Calculated properties

DFT-HSE06 predicts that CaAuP in P-6m2 has a calculated E_g of 0.0 eV.
DFT-PBEsol predicts that ScHf2NbO8 in I-4m2, no. 119 has a calculated minimum direct band gap of 2.793 eV.
DFT-PBEsol gives CuHg2AlTe4 in Pmn2_1, no. 31 (uniaxial strain ∥ [100]: -2%) a median optical transition energy of 3.168 eV, an elastic strain energy of 2.016 meV atom⁻¹ and a uniaxial stress (tension positive) of -1.041 GPa.
rev-vdW-DF2 gives Zr3TaSe8 in P2/m, no. 10 an average DOS within approximately ±0.4 eV of the Fermi level of 0.311 states/eV per atom.
WC gives RhCo3 in P-6m2 (on the lattice of FeCo3) a magnetic moment of 1.3 μB per atom.
optB88-vdW predicts that PbWO3 in Cmmm, no. 65 has an average DOS within approximately ±0.4 eV of the Fermi level of 0.415 states/eV per atom.
G0W0+BSE predicts that CsLiZrF6 in P312, no. 149 has an E_b^exc of the direct-exciton ground state of 3.733 eV, a lowest bright exciton energy of 7.900 eV and a RI at 589 nm (incl. excitons) of 1.459.
DFT-PBEsol gives Mn4CuAl5 in P4/mmm a heat of formation of -0.2 eV atom⁻¹.
PET-OMat-S (machine-learned potential) predicts that C40 titanium disilicide in P6_222, no. 180 has a volume per atom of 14 Å³ per atom. Experimentally, TiSi2 (Fddd) has a volume of 14.14 Å³/atom (diffraction).
DFT-r2SCAN gives Ni2In in Cmcm, no. 63 (uniaxial strain ∥ [100]: +1.5%) a volume per atom of 14 Å³ per atom. In experiments on unstrained Ni2In (P63/mmc), the volume is 13.56 Å³/atom (diffraction).
DFT-r2SCAN predicts that Fe5Co2 in C2/m has a magnetic moment of 2.4 μB per atom.
DFT-r2SCAN predicts that Ba2Au3In4Ga in P-4m2 (-0.5% biaxial strain in the (100) plane) has a volume per atom of 26 Å³ per atom.
PET-OMAD-S (machine-learned potential) predicts that CdIn2SnAs3P in Cm, no. 8 (ordered, space group Cm, 67% unlike pairs) has a volume per atom of 27 Å³ per atom.
EAM (force field) predicts that Ti5MoCu2 in I4/mmm, no. 139 has a bulk modulus K of 118 GPa.
PET-OMat-S (machine-learned potential) gives CuAuNiSn2 in P3m1, no. 156 (remark: without LO-TO splitting) a maximum zone-center phonon frequency (no LO-TO splitting) of 205 cm^-1.
r2SCAN+D3(BJ) predicts that C7H5NTe5 in P-1, no. 2 has a calculated density of 4.006 g/cm^3, a mean nearest-neighbour distance of 1.473 Å, a lattice parameter a of 6.513 Å, a b-axis length of 9.708 Å, a c lattice constant of 10.59 Å and a mean radius of the first coordination shell around the tellurium site of 1.919 Å.
DFT-PBEsol gives U2NBiS2 in P-4m2, no. 115 a volume per atom of 19 Å³ per atom.
mTASK gives CdHg3Zn3Te7 in R3m, no. 160 a median optical transition energy of 4.489 eV.
DFT-r2SCAN gives Co2GaGe in Fm-3m a magnetic moment of 0.4 μB per atom.
DFT-r2SCAN gives Lu3AlTe6 in R-3 a volume per atom of 31 Å³ per atom.
MACE-MPA-0 (machine-learned potential) predicts that RhSn2 in Cmce, no. 64 (+2% (010) biaxial strain) has a volume per atom of 21 Å³ per atom. In the lab, unstrained RhSn2 (I4/mcm) shows a volume of 19.37 Å³/atom (diffraction).
DFT-PBEsol predicts that Mg2TaN3 in C2/m, no. 12 has a volume per atom of 10 Å³ per atom.
r2SCAN+rVV10 predicts that AlSe2 in P-3m1, no. 164 (remark: doubtful: it includes the strain energy of another functional's geometry) has a heat of formation of -0.6 eV atom⁻¹.
PBEsol+DMFT gives Mn4P3 in C2/m, no. 12 a largest long-lived d-shell local moment in the paramagnetic state of 1.660 μB and a largest instantaneous d-shell moment m_inst of 2.427 μB.